When Zr3MoW [Cmcm] is calculated with SOGGA, the density of states within about 0.4 eV of the Fermi energy is 1.419 states/eV per atom.
We ran HSE06+D3(BJ) on Sn2Hf2S5Se3 [Pm] and found that its calculated widest gap in the density of states around EF is 1.280 eV and its calculated HOMO-LUMO gap is 1.280 eV.
We ran PBEsol on a neutral Ni-on-Ag antisite in Ni2AgAl3 [P4/mmm] (24-atom cell, from the pure elements) and found that its defect formation energy is -0.5 eV.
When a H_{i}^0 center in Au4Tl2S3 [Pmmn] (pure-element reservoirs, 36-atom supercell) is calculated with HSE06 (remark: doubtful: it includes the strain energy of another functional's geometry), the defect formation energy is 1.5 eV.
We ran r2SCAN on the (100) surface of In2Te [Cmcm] (8.7 Å film) and found that its average distance from each atom to its closest neighbor is 2.995 angstrom, its distance between the top and bottom atomic planes of the slab is 6.785 angstrom and its minimum interatomic distance is 2.951 angstrom.
We ran WC on Cs2HOCl (0 1 0) [P21/m] (9.3 Å thick) and found that its VBM depth below vacuum is 4.7 eV.
When a V_{In}^0 center (site 8 of 8) in In8P3Sb5 [R3m] (cell size N_atoms = 48) is calculated with HSE06, the calculated HOMO-LUMO gap is 0.000 eV.
When a neutral O interstitial in NaAg2BiBr6 [R3] (30-atom cell, from the pure elements) is calculated with LDA (remark: doubtful: it includes the strain energy of another functional's geometry), the defect formation energy is -0.3 eV.
We ran SevenNet-l3i5 (machine-learned potential) on Ag4Pd3NiMg [Imm2] and found that its heat of formation is -0.1 eV/atom.
We ran MACE-MPA-0 (machine-learned potential) on BiCd2Ag3O6 (0 1 0) [C2/m] (15.2 Å thick) and found that its surface energy σ is 0.5 J m⁻².
When GaAlCl4 [P21/c] is calculated with LDA, the calculated widest gap in the density of states around EF is 4.135 eV and the calculated HOMO-LUMO gap is 4.135 eV.
We ran PBEsol on CsPtF6 [R-3m] and found that its bulk modulus B is 13 GPa.
We ran r2SCAN on an In_{i}^0 center in InAu6Mg [P-6m2] (cell size N_atoms = 24) and found that its density of states within about 0.4 eV of the Fermi energy is 0.243 states/eV per atom.
When a Sn_{V} center in V2BaP4O14 [P-1] (1 of 4 replaced) is calculated with BEEF-vdW, the total spin moment per cell is 6.999 μB and the maximum atom-resolved spin moment is 2.150 μB.
When ZnRu2W (1 1 0) [Fm-3m] (4.3 Å thick) is calculated with vdW-DF3-opt1 (remark: doubtful: it includes the strain energy of another functional's geometry), the surface energy σ is 2.6 J m⁻².
When Fe substituting for Mn in MnO [R-3m] (under -3.6% of biaxial strain in the (0001) plane, 1 in 14) is calculated with HSE06 (remark: doubtful), the calculated widest gap in the density of states around EF is 2.796 eV. In experiments on undoped MnO (Fm-3m), the band gap is 3.6 eV.
When CaKAs (1 0 0) [P4/nmm] (12.7 Å thick) is calculated with PBEsol, the VBM depth below vacuum is 3.5 eV.
We ran evGW@r²SCAN on ZnRb3H5 [I4/mcm] and found that its calculated widest gap in the density of states around EF is 6.450 eV and its calculated HOMO-LUMO gap is 6.450 eV.
We ran r²SCAN+rVV10 on TiCrSiN (11-20) [R3m] (8.7 Å thick) (remark: doubtful: it includes the strain energy of another functional's geometry) and found that its surface energy σ is 1.9 J m⁻².
We ran PET-MAD-S 1.6 (machine-learned potential) on a Pb_{In} center (site 3 of 5) in Ga2In5P7 [P1] (1 of 10 replaced) and found that its substitutional energy is 1.4 eV.
When Ti2NAs (11-20) [R3m] (4.7 Å thick) is calculated with HSE06, the VBM depth below vacuum is 4.2 eV.
When In2IrLa (0 0 1) [Cmcm] (16.3 Å thick) is calculated with r2SCAN, the density of states within about 0.2 eV of the Fermi energy is 0.544 states/eV per atom.
When a Pd_{Pt} center (next to 8 Pt and 4 Y) in Pt6CrY [P4/mmm] (1 of 24 replaced) is calculated with r2SCAN, the density of states within about 0.4 eV of the Fermi energy is 0.897 states/eV per atom, the spin polarization around the Fermi energy is 32.60 %, the total spin moment per cell is 11.74 μB and the maximum atom-resolved spin moment is 3.252 μB.
When an Al_{Ge} center (site 2 of 4) in Sn3Ge4S3Se4 [Cm] (1 of 12 replaced) is calculated with PBEsol, the substitutional energy is -0.4 eV.
We ran HSE06 on Ni3Co [Imm2] (remark: doubtful: the run may have ended in a false, metastable or unconverged electronic or spin state) and found that its density of states within about 0.2 eV of the Fermi energy is 0.391 states/eV per atom, its spin polarization around the Fermi energy is -47.86 % and its maximum atom-resolved spin moment is 2.173 μB. As measured, Ni3Co (alloy, Fm-3m) has an ordered moment of 1.9 μB (for Co, neutron diffuse scattering).
When Zr4SeS3 [C2] is calculated with SevenNet-0+D3(BJ) (machine-learned potential), the bulk modulus B is 137 GPa.
When rubidium hexafluorobismuthate (11-20) [R-3] (15.7 Å thick) is calculated with SevenNet-l3i5 (machine-learned potential), the surface energy σ is 0.1 J m⁻².
We ran rVV10 on Ni2Co4Ru (1 0 0) [I4mm] (6.3 Å thick) (remark: doubtful: it includes the strain energy of another functional's geometry) and found that its surface energy σ is 2.6 J m⁻².
When TlBa2PCl2 [P-6m2] is calculated with GLLB-SC, the me* is 0.56 m₀.
When the (10-10) surface of DyAgSn [P63mc] (4.1 Å film) is calculated with r2SCAN (remark: doubtful), the density of states within about 0.2 eV of the Fermi energy is 1.388 states/eV per atom.
We ran HSE06 on PtCuSrGe2 [I-4m2] and found that its calculated Eg is 0.0 eV.
We ran PBEsol+U on a Zn_{Al} center in sodium tetrafluoroaluminate [P21/m] (1 of 4 replaced) and found that its total spin moment per cell is 1 μB and its maximum atom-resolved spin moment is 0.192 μB.